DFT results

At the r²SCAN level, tetragonal Ca2ZnN2 in I4/mmm shows a mass per unit volume of 3.61 g/cm^3, a formation energy ΔEcp relative to the most competing phases of -120 meV per atom and an atomization energy per atom of 3.91 eV atom⁻¹.
At the r²SCAN level, orthorhombic CaCoSi3 in Cmmm shows a ΔEf of -0.39 eV atom⁻¹.
At the r2SCAN+rVV10 level, monoclinic Cs2AsBrCl4 in Cm shows a net magnetic moment μ of 0.00 μB per atom.
According to BEEF-vdW, hexagonal W7Os3B2C6 in P-6m2 (compare: mixture) has a DFT formation energy E_form (BEEF-vdW) of -0.136 eV atom⁻¹, a σ(ΔEf) over the BEEF-vdW ensemble of 0.113 eV atom⁻¹, an ensemble spread of the energy of decomposition into competing phases of 13 meV per atom and a fraction of the ensemble in which it is lower in energy than the mixture of competing phases of 21 %.
At the r²SCAN level, monoclinic GaBS3 in Cc shows a ΔEf of -0.57 eV atom⁻¹.
At the r²SCAN level, rhombohedral sodium niobate in R-3c shows a net magnetic moment μ of 0.00 μB per atom.
According to r²SCAN, hexagonal Nb2FeC in P6_3/mmc has a ΔEf of -0.19 eV atom⁻¹.
According to HSE06, triclinic Sr9P5N12 in P-1 has a ΔEf of -1.03 eV atom⁻¹.
At the PBE level, hexagonal YNiAs in P6_3/mmc shows a mass per unit volume of 6.70 g/cm^3, a formation energy ΔEcp relative to the most competing phases of 7 meV per atom, an atomization energy per atom of 5.04 eV atom⁻¹ and a density of states at the Fermi level of 0.46 per eV per atom.
According to r2SCAN+rVV10, pyrite-type manganese ditelluride has a volume per atom of 27.4 Å³/atom. In experiments on it, the volume is 27.89 Å³/atom (diffraction).
At the r²SCAN level, rhombohedral YCoNi2 in R-3m shows a ΔEf of -0.23 eV atom⁻¹.
At the HSE06 level, Lu2MgSe4 in Fd-3m shows a calculated minimum direct band gap of 2.27 eV.